MACE-MPA-0 (machine-learned potential) run on TaW2CN2 (Amm2) finished: average volume per atom = 10 Å3/atom
r2SCAN+rVV10 run on Ta₂ReMoP₄ (Pmm2, #25) finished: average volume per atom = 15 Å3/atom
PBEsol run on MgNiTi₂O₆ (R3, #146), at 5 gigapascals finished: average volume per atom = 10 Å3/atom
PBEsol run on monoclinic silver orthovanadate, -2.25% biaxial strain parallel to (001) finished: average volume per atom = 14 Å3/atom; vs measured: unstrained Ag3VO4 (C2/c): volume = 14.58 Å³/atom (100 K, diffraction)
PBE run on ScNbSi₂ (Pmc2₁, #26), -1% biaxial strain parallel to (001) finished: average volume per atom = 16 Å3/atom
PBE run on MoSiC₂ (P3m1, #156), +1.5% biaxial strain parallel to (0001) finished: average volume per atom = 12 Å3/atom
PBEsol run on ordered Mg₀.₅Zn₀.₅O (P3m1, #156) finished: average volume per atom = 12 Å3/atom
PBE run on Ca₅Ni₂Ag (I4/mcm, #140) finished: average volume per atom = 27 Å3/atom
GFN1-xTB (tight binding) run on hcp copper (P6₃/mmc, #194), +0.8% biaxial strain parallel to (0001) finished: average volume per atom = 14 Å3/atom; vs measured: unstrained Cu (Fm-3m): volume = 11.58 Å³/atom (diffraction)
r2SCAN run on Zn₂Sn₂GeO₈ (C2/m, #12) finished: average volume per atom = 12 Å3/atom
PBE run on AlN (P-6m2) finished: average volume per atom = 9 Å3/atom; vs measured: AlN (P63mc): volume = 10.43 Å³/atom (diffraction)
Vashishta (force field) run on ZB indium phosphide, -1% biaxial strain parallel to (001) finished: average volume per atom = 25 Å3/atom; vs measured: unstrained InP (F-43m): volume = 25.27 Å³/atom (diffraction)